First-principles data

With PBEsol+U, we obtain for ScBi2FeO6 (space group R3) (+2.4% uniaxial strain along [0001], other dimensions held) a max. atomic spin moment m_s of 4.186 Bohr magnetons. With SevenNet-l3i5 (machine-learned potential), we obtain for Ru3Rh2 (space group C2/m) ([001], [010] shear strain component = +4.5%) an E_strain of 6.072 meV atom⁻¹ and a shear stress of 3.074 GPa. With CHGNet 0.3.0 (machine-learned potential), we obtain for CrMnCuGa (space group P4mm) (at 12 GPa) a volume per atom of 12 Å3/atom. With CHGNet 0.3.0 (machine-learned potential), we obtain for C15 NaPt2 (space group Fd-3m) a lowest Γ-point phonon frequency excluding acoustic modes (imaginary reported as negative) of 56.92 cm⁻¹. In the lab, unstrained TiO2 (anatase, I41/amd) shows a hole mass of 0.8 m_e (298 K). With GGA-PBE, we obtain for TiO2(B) (space group C2/m) (+2.4% uniaxial strain along [001]) a hole effective mass (harmonic mean over directions) of 3.458 m_e, an E_strain of 3.509 meV atom⁻¹ and a uniaxial stress (tension positive) of 3.834 GPa. With PBE+D3(BJ), we obtain for 2H-SnS2 (space group P-3m1) (+0.8% biaxial strain in the (0001) plane) a volume per atom of 23 Å3/atom. With rev-vdW-DF2, we obtain for PbSiCSn (space group Pmm2) a near-Fermi-level density of states (DOS, window half-width ≈ 0.2 eV) of 0.268 states/eV per atom and a Fermi-surface average of v_F of 8.807 10⁵ m/s. Calculations on MgCuO2 (space group P-6m2) with GGA-PBE yield a near-Fermi-level density of states (DOS, window half-width ≈ 0.2 eV) of 0.464 states/eV per atom, a Fermi-surface average of v_F of 2.881 10⁵ m/s and an E − E(Pm) of -111.9 meV atom⁻¹. As measured, RuAl (Pm-3m) at ambient pressure has a = 2.992 Å (quoted from Fleischer et al.). As measured, RuAl (CsCl type (B2), Pm-3m) at ambient pressure has a density of 7.87 g/cm³ (theoretical density). Calculations on B2 RuAl (space group Pm-3m) (P = 6 GPa) with r²SCAN yield a cell length a of 2.957 Å, a ρ of 8.226 g/cm³, an average nearest-neighbor distance of 2.561 Å, a shortest Ru nearest-neighbour distance of 2.561 Å, a largest Ru–ligand distance in the first coordination shell of 2.561 Å and a relative change in volume ΔV/V_0 of -2.515 %. Measurements on unstrained Ge (P43212) find a volume of 20.45 Å³/atom (diffraction). With GGA-PBE, we obtain for ST12 Ge (+2.4% axial strain in the [110] direction) a volume per atom of 22 Å3/atom. Calculations on BaCo2AsPO8 (space group R3) (-1% (0001) biaxial strain) with GGA-PBE yield a volume per atom of 13 Å3/atom. With DFT-LDA, we obtain for TiScO3 (space group R3c) (using the TiInO3 cell parameters) a near-Fermi-level density of states (DOS, window half-width ≈ 0.2 eV) of 0.532 states/eV per atom, a spin polarization around the Fermi energy of 2.44 % and a max. atomic spin moment m_s of 0.544 Bohr magnetons. With revPBE+D3(BJ), we obtain for Pb4C3Ge (space group P-4m2) (-3% (001) biaxial strain) (remark: doubtful) a near-Fermi-level density of states (DOS, window half-width ≈ 0.2 eV) of 0.181 states/eV per atom and an E_strain of 11.10 meV atom⁻¹. In the lab, GeTe (Fm-3m) shows a density of 6.16 g/cm³ (cubic, 298 K) and a = 5.996 Å (rock salt). With GGA-PBE, we obtain for cubic GeTe a ρ of 6.164 g/cm³, an average nearest-neighbor distance of 2.999 Å, a cell length a of 5.998 Å and an average of the 6 shortest interatomic distances from the Ge site of 2.999 Å. Calculations on LaYO3 (space group P-3m1) (-1.6% (0001) biaxial strain) with r²SCAN+D3(BJ) yield a hole effective mass (harmonic mean over directions) of 6.301 m_e. Calculations on K2TaSbO6 (space group Fm-3m) with GGA-PBE (remark: doubtful) yield a hole effective mass (harmonic mean over directions) of 1.391 m_e.